First-principles data

formula & symmetry & functional & atomic volume [Å3/atom] & experimental value \\
\hline
Ca6In5Sn & Cmmm & r2SCAN & 28.2 & - \\
Dy4Ni2InGe4 & C2/m & r2SCAN & 19.6 & volume = 19.69 Å³/atom (293 K, diffraction) \\
Cs3PaTe4 & No. 65 & r2SCAN+rVV10 & 46.5 & - \\
Ca2Pd6As & No. 166 & r2SCAN & 18.0 & - \\